Simulation summary

r2SCAN+D3(BJ) run on InGaSe2 (No. 187), +0.8% isotropic strain within the (0001) plane finished: average volume per atom = 27.3 A^3/atom
DFT (PBE) run on Ge3Si3N8 (R-3m) finished: average volume per atom = 9.3 A^3/atom
PET-OMAD-S (machine-learned potential) run on HfGeSi2O8 (No. 47) finished: average volume per atom = 9.5 A^3/atom
GFN1-xTB (tight binding) run on TaW3S7Se (No. 156) finished: average volume per atom = 17.2 A^3/atom
r2SCAN meta-GGA run on Mg2AsBr (R3m), at 8 GPa finished: average volume per atom = 23.6 A^3/atom
r2SCAN meta-GGA run on GeTiO4 (P312), -0.5% biaxial strain in the (0001) plane finished: average volume per atom = 20.9 A^3/atom
PBE+D4 run on cubic perovskite CsCdF3 finished: average volume per atom = 18.8 A^3/atom
DFT (PBE) run on Lu4AlNbO10 (Cc) finished: average volume per atom = 14.5 A^3/atom
DFT (PBEsol) run on Zn2Hg2SeSTe2 (No. 25) finished: average volume per atom = 27.3 A^3/atom
PET-MAD-S 1.6 (machine-learned potential) run on AgYS2 (R-3m) finished: average volume per atom = 21.5 A^3/atom
DFT (PBE) run on TaV2MoS6 (No. 146) (remark: not the ground state) finished: average volume per atom = 17.0 A^3/atom
revPBE run on BaRu2P2 (No. 139) finished: average volume per atom = 20.5 A^3/atom
revPBE run on CuHf (No. 221) finished: average volume per atom = 17.5 A^3/atom
DFT (PBEsol) run on W3GeSi5 (No. 42) finished: average volume per atom = 13.6 A^3/atom
DFT (PBEsol) run on Al2NbSbO8 (No. 8) finished: average volume per atom = 11.8 A^3/atom
r2SCAN meta-GGA run on rocksalt InN (No. 225) finished: average volume per atom = 12.6 A^3/atom; vs measured: InN (P63mc): volume 15.39 Å³/atom (diffraction)
r2SCAN meta-GGA run on ReMoO6 (No. 123), +1% isotropic strain within the (001) plane finished: average volume per atom = 13.6 A^3/atom
SevenNet-l3i5 (machine-learned potential) run on ZnSnO3 (No. 161) finished: average volume per atom = 11.7 A^3/atom
DFT (PBEsol) run on half-Heusler MnCoTe finished: average volume per atom = 16.0 A^3/atom
GFN1-xTB (tight binding) run on Mo2SSe3 (No. 31), -0.8% isotropic strain within the (001) plane (remark: doubtful: it relaxed to a cell whose proportions differ from the given one's by over 8%) finished: average volume per atom = 19.3 A^3/atom
DFT (PBE) run on InGaAl2P4 (No. 115) finished: average volume per atom = 22.1 A^3/atom
DFT (PBE) run on Ta2O5 (Cmmm) finished: average volume per atom = 13.8 A^3/atom; vs measured: Ta2O5 (Pmmm): volume 12.73 Å³/atom (diffraction)
SevenNet-0 (machine-learned potential) run on LiZnF3 (No. 62) finished: average volume per atom = 10.8 A^3/atom
CHGNet 0.3.0 (machine-learned potential) run on HfTiTaN3 (P-3m1), -1.5% biaxial strain in the (0001) plane finished: average volume per atom = 10.6 A^3/atom